r²SCAN run on HfFe (Pm-3m) finished: volume = 15.3 Å³/atom
r²SCAN run on MgSc5O8 (R-3m) finished: volume = 12.1 Å³/atom
r2SCAN+rVV10 run on monoclinic Pt3In2Sb (C2/c) finished: volume = 20.1 Å³/atom
PBEsol run on orthorhombic Na3W2O7 (Cmc21) finished: volume = 12.1 Å³/atom
r²SCAN run on monoclinic Y2ThRu6 (C2/m) finished: volume = 18.0 Å³/atom
HSE06 run on CuAu3Ga2Al2Te8 (P2) finished: volume = 32.5 Å³/atom
PBEsol run on cubic RhSi2 (Fm-3m) finished: volume = 14.9 Å³/atom
r2SCAN+D4 run on trigonal Lu3C2 (P-3m1) finished: volume = 18.3 Å³/atom
HSE06 run on trigonal KGa4AlSnP6 (P3m1) finished: volume = 22.4 Å³/atom
HSE06 run on BiNb3O9 (Pc) finished: volume = 12.9 Å³/atom
r²SCAN run on Fe2Al (P-3m1) finished: volume = 12.3 Å³/atom
r²SCAN run on tetragonal KNaTaWO6 (P4/mmm) finished: volume = 12.2 Å³/atom
r²SCAN run on rhombohedral TiSnO3 (R3m) finished: volume = 12.6 Å³/atom
r2SCAN+rVV10 run on monoclinic P2S3 (P21/c) finished: volume = 22.6 Å³/atom
r²SCAN run on tetragonal Sc4O3 (I4/mmm), no spin finished: volume = 12.8 Å³/atom
r²SCAN run on tetragonal NbP (I41md) finished: volume = 16.0 Å³/atom
r²SCAN run on Sr4GeSiB4O14 (P1) finished: volume = 11.9 Å³/atom
r2SCAN+rVV10 run on AgAlTe2 (P-4m2) finished: volume = 30.2 Å³/atom; vs lab value: AgAlTe2 (I-42d): volume 29.31 Å³/atom (diffraction)
LDA run on hexagonal SrGaSn (P63mc) finished: volume = 26.8 Å³/atom; vs lab value: SrGaSn (P63/mmc): volume 27.91 Å³/atom (diffraction)
r²SCAN run on tetragonal SrAg3SF (I4/mmm), no spin finished: volume = 18.4 Å³/atom
r²SCAN run on rock-salt BaO (Fm-3m) finished: volume = 21.3 Å³/atom
r2SCAN+rVV10 run on tetragonal BaSnSb2 (I-42d) finished: volume = 37.5 Å³/atom
r2SCAN+rVV10 run on rhombohedral BaSr3CdZn3Sn19 (R3m) finished: volume = 30.6 Å³/atom
r²SCAN run on tetragonal Ni14GaAs (P4/mmm) finished: volume = 10.8 Å³/atom